Crystal; Symmetry; System; Functional; Remark; Result; measured
3R-WS2; R3m; -; MACE-MPA-0+D3(BJ) (machine-learned potential); -; V/N 18 Å^3/atom; volume 17.74 Å³/atom (diffraction)
CuPt-ordered As₂GaIn; R3m, no. 160; -; r2SCAN+D3(BJ); -; calculated ε(lowest unoccupied) − ε(highest occupied) 0.188 eV; -
Ca₂CdO₄Zn; P4̄2m, no. 111; -; MACE-MPA-0 (machine-learned potential); -; K0 80 GPa; -
BaZnAsF; P4/nmm; -; DFT (PBEsol); -; V/N 21 Å^3/atom; -
MoS₇SeW₃; P3m1, no. 156; V_Se× center, 48-atom cell, from the pure elements; MACE-MPA-0 (machine-learned potential); doubtful: it includes the strain energy of another functional's geometry; defect formation energy 1.8 eV; -
GaInO3; R3c; (11-20) surface, 5.3 Å film; DFT (PBEsol); -; conduction band minimum below the vacuum level 5.4 eV; -
CaH₈Mg₃; Immm, no. 71; V_Mg× center (site 1 of 2), 24-atom cell, from the pure elements; DFT (r2SCAN); -; defect formation energy 5.2 eV; -
rutile VO2; P42/mnm; Al substituting for V, 1 in 8; DFT (PBEsol); -; "DOS within ~0.4 eV of EF 0.494 states/eV per atom; spin polarization near the Fermi level 72.31 %; net μ_spin per cell 5.964 Bohr magnetons; largest on-site spin moment 1.015 Bohr magnetons"; -
Ni3Fe; -; (111) film, about 10 Å thick, with Pd for the outermost Ni; DFT (PBE); -; magnetic moment per atom 1.1 μ_B/atom; -
Al₅Cu₄Ni (010); Cm, no. 8; 4.1 Å film; DFT (r2SCAN); -; electron work function 4.6 eV; -
Mo₂Ta; Cmcm, no. 63; -; DFT (PBEsol); without LO-TO splitting; highest Γ-point phonon frequency 250 cm⁻¹; -
L10 NiZn; P4/mmm; (110) surface, 11.5 Å film; DFT (PBEsol); -; electron work function 4.6 eV; -
GeO₄Si; C222₁, no. 20; N_O center (site 1 of 2), 1 in 16; DFT (PBE); -; substitution energy 4.9 eV; -
Ge₃Si₂Sn; Pmn2₁, no. 31; -; DFT (PBE); -; K0 63 GPa; -
FeNbSe₄; P6̄m2, no. 187; Co_Fe center, 1 in 4; DFT-LDA; -; "DOS within ~0.4 eV of EF 0.708 states/eV per atom; spin polarization near the Fermi level -14.08 %; net μ_spin per cell 5.178 Bohr magnetons; largest on-site spin moment 1.748 Bohr magnetons"; -
MgO₃Sn₂; P2₁/m, no. 11; -; MACE-MPA-0 (machine-learned potential); doubtful: it relaxed to a cell whose proportions differ from the given one's by over 8%; V/N 19 Å^3/atom; -